formula & space group & theory & result & measured \\
\hline
InPdTm & P-62m & r²SCAN & a-axis resistivity at 300 K 67 micro-ohm cm; resistivity ρc at T = 300 K 27 micro-ohm cm & - \\
ditungsten carbide & Pbcn & r²SCAN & a-axis resistivity at 300 K 27 micro-ohm cm; resistivity ρb at T = 300 K 45 micro-ohm cm; resistivity ρc at T = 300 K 30 micro-ohm cm & resistivity = 76 μΩ cm (orthorhombic) \\
Ni4Pr3Ge4 & Immm & r²SCAN & a-axis resistivity at 300 K 38 micro-ohm cm; resistivity ρb at T = 300 K 52 micro-ohm cm; resistivity ρc at T = 300 K 89 micro-ohm cm & - \\
Hf5Si3 & P6_3/mcm & r²SCAN & a-axis resistivity at 300 K 49 micro-ohm cm; resistivity ρc at T = 300 K 24 micro-ohm cm & - \\
InIr2Sc & P4/mmm & r²SCAN & a-axis resistivity at 300 K 12 micro-ohm cm; resistivity ρc at T = 300 K 8.1 micro-ohm cm & - \\
breithauptite (nickel antimonide) & P6_3/mmc & r²SCAN & a-axis resistivity at 300 K 7.7 micro-ohm cm; resistivity ρc at T = 300 K 9.9 micro-ohm cm & - \\
IrO2 & P42/mnm & r²SCAN & a-axis resistivity at 300 K 7.5 micro-ohm cm; resistivity ρc at T = 300 K 12 micro-ohm cm & resistivity = 28 μΩ cm (rutile, single crystal, in the basal plane, 300 K, resistivity), resistivity = 49 μΩ cm (rutile, single crystal, along c, 300 K, resistivity) \\
Sr2NiCuSb2 & P-6m2 & PBEsol + SOC & a-axis resistivity at 300 K 17 micro-ohm cm; resistivity ρc at T = 300 K 480 micro-ohm cm & - \\
In2IrNd & Cmcm & r²SCAN & a-axis resistivity at 300 K 38 micro-ohm cm; resistivity ρb at T = 300 K 52 micro-ohm cm; resistivity ρc at T = 300 K 35 micro-ohm cm & - \\
strontium digallide & P6/mmm & r²SCAN & a-axis resistivity at 300 K 22 micro-ohm cm; resistivity ρc at T = 300 K 54 micro-ohm cm & - \\
Al8Cu4Tb & I4/mmm & r²SCAN & a-axis resistivity at 300 K 14 micro-ohm cm; resistivity ρc at T = 300 K 13 micro-ohm cm & - \\
Sc2PdAl8 & P4/mmm & r²SCAN & a-axis resistivity at 300 K 8.9 micro-ohm cm; resistivity ρc at T = 300 K 25 micro-ohm cm & - \\
Ta2Co & I4/mcm & r²SCAN & a-axis resistivity at 300 K 47 micro-ohm cm; resistivity ρc at T = 300 K 50 micro-ohm cm & - \\
Tc2Zr & P6_3/mmc & r²SCAN & a-axis resistivity at 300 K 94 micro-ohm cm; resistivity ρc at T = 300 K 81 micro-ohm cm & - \\
CrB-type HfAl & Cmcm & PBEsol + SOC & a-axis resistivity at 300 K 16 micro-ohm cm; resistivity ρb at T = 300 K 50 micro-ohm cm; resistivity ρc at T = 300 K 41 micro-ohm cm & - \\
RuTbSi & Pnma & r²SCAN & a-axis resistivity at 300 K 150 micro-ohm cm; resistivity ρb at T = 300 K 55 micro-ohm cm; resistivity ρc at T = 300 K 67 micro-ohm cm & - \\
Rh6MgAs4 & P-6m2 & r²SCAN & a-axis resistivity at 300 K 79 micro-ohm cm; resistivity ρc at T = 300 K 76 micro-ohm cm & - \\
Nb5S4 & I4/m & r²SCAN & a-axis resistivity at 300 K 120 micro-ohm cm; resistivity ρc at T = 300 K 76 micro-ohm cm & - \\
MnLaSi & P4/nmm & GGA-PBEsol & a-axis resistivity at 300 K 240 micro-ohm cm; resistivity ρc at T = 300 K 180 micro-ohm cm & - \\
Ta5Mo4Mn & P4/mmm & r²SCAN & a-axis resistivity at 300 K 4.9 micro-ohm cm; resistivity ρc at T = 300 K 7.4 micro-ohm cm & - \\
PdHf2Sb3 & P-4m2 & r²SCAN & a-axis resistivity at 300 K 30 micro-ohm cm; resistivity ρc at T = 300 K 230 micro-ohm cm & - \\
PtNi5 & Cmmm & GGA-PBEsol & a-axis resistivity at 300 K 2.7 micro-ohm cm; resistivity ρb at T = 300 K 3.6 micro-ohm cm; resistivity ρc at T = 300 K 4.0 micro-ohm cm & - \\
Zn3Pt2NiY3 & P-62m & r²SCAN & a-axis resistivity at 300 K 68 micro-ohm cm; resistivity ρc at T = 300 K 27 micro-ohm cm & - \\
Sc2AsSe & P6_3/mmc & r²SCAN & a-axis resistivity at 300 K 20 micro-ohm cm; resistivity ρc at T = 300 K 77 micro-ohm cm & - \\